Computed values

Within PBEsol, the (201) surface of Ca₅Sm₂Rh (C2/m, monoclinic) is found to have a work function Φ of 2.80 eV.
Sc2TeSe2 (Immm) was studied in r2SCAN+rVV10, where its bulk modulus equals 49 GPa.
Within perturbation theory (r2SCAN), boron trioxide-II (temperature: 300, bands: hse06, carriers: electrons, doping: 19) is found to have an electronic dielectric constant supplied to AMSET of 2.9.
Within r2SCANh, ZrTi3O8 (P2) is found to have a calculated energy gap of 4.09 eV.
Within r2SCAN+rVV10, the (100) surface of Sn₃Te₂Se (Pnma, orthorhombic) is found to have an IP of 4.37 eV.
Within full matrix elements in PBEsol, on HSE06's bands, Mg₅CdS₆ (C2/m, monoclinic) is found to have a hole mobility μh (full matrix elements) of 39 cm2/V·s.
LiBe2NbO4 (P63/mmc) was studied in r²SCAN, where its mass density equals 4.52 g/cm^3, its formation energy ΔEcp relative to the most competing phases equals 100 meV per atom and its crystal binding energy relative to isolated atoms equals 6.06 eV atom⁻¹.
Within r²SCAN, Zn₇O₆S (R3, rhombohedral) is found to have a G of 40 GPa and a Young's modulus (Y) of 110 GPa.
Within r2SCAN+rVV10, from the optical spectrum, Sr2GeMoO6 (P4/mmm) (wavelength: 633, thickness: 10) is found to have an intraband plasma energy ħω_p of 2.35 eV.
Experiment gives Tl2O (rhombohedral, R-3m) a density of 10.36 g/cm³. Within rev-vdW-DF2, thallous oxide (Tl₂O) (P6₃mc, hexagonal) is found to have a mass density of 10.00 g/cm^3 and a formation energy ΔEcp relative to the most competing phases of -86 meV per atom.
The (30-1) surface of Zn6Ga2Sb4Te5 (P21) was studied in r2SCAN+rVV10, where its surface energy per unit area equals 0.57 J m⁻².
Within phonons alone in PBEsol, with the spins held in order, at 300 K, MnAu3 (Pm-3m) is found to have a resistivity due to electron-phonon scattering at 300 K of 18.94 micro-ohm cm and a phonon-limited electron mean free path at 300 K of 6.9 nm.
Within PBEsol, PtAu2Al6 (Immm) is found to have a G of 39 GPa and a Young's modulus (Y) of 107 GPa.
As measured, CuCrS2 (R3m) has a volume of 16.35 Å³/atom (300 K, diffraction). Within r2SCAN+rVV10, copper chromium disulfide (CuCrS₂) (P6₃mc, hexagonal) is found to have a cell volume per atom of 16.2 Å^3/atom.
The (10-14) surface of Ti5Ta7C8 (R3m) was studied in r²SCAN, where its surface energy per unit area equals 2.63 J m⁻².
RaPtBi (P6̄m2, hexagonal) was studied in r2SCAN+rVV10, where its G equals 19 GPa and its Young's modulus (Y) equals 50 GPa.
Within r²SCAN, beryllium arsenide (Be₃As₂) (P4₂/nmc, tetragonal) is found to have a formation enthalpy of -0.17 eV atom⁻¹.
In₃BrCl₃ (Pm3̄m, cubic) was studied in r2SCAN+rVV10, from the Fermi surface, where its direction-averaged plasma frequency equals 3.33 eV.
rubidium beryllium phosphate (RbBePO₄) (Pna2₁, orthorhombic) was studied in DD-r2SCANH with spin-orbit coupling, where its calculated energy gap equals 9.56 eV.
The (110) surface of MgRhIn (Fdd2) was studied in r²SCAN, where its surface energy per unit area equals 1.05 J m⁻².
In experiments on CsIO3 (R3m), the band gap is 4.2 eV (powder). Within HSE06, cesium iodate (CsIO₃) (R3m, rhombohedral) is found to have a calculated min. direct gap of 4.11 eV and a calculated SOC-corrected band gap of 3.89 eV.
Within r²SCAN, Ta₂Tc₅Ge₂ (I4/mmm, tetragonal) is found to have a cell volume per atom of 14.9 Å^3/atom.
The (112) surface of LiRhCuSb (P4/nmm, tetragonal) was studied in PBEsol, where its work function Φ equals 4.08 eV.
BiSc₂O₂ (I4/mmm, tetragonal) was studied in phonons alone in PBEsol, at 300 K, where its electron MFP at 300 K equals 6.7 nm.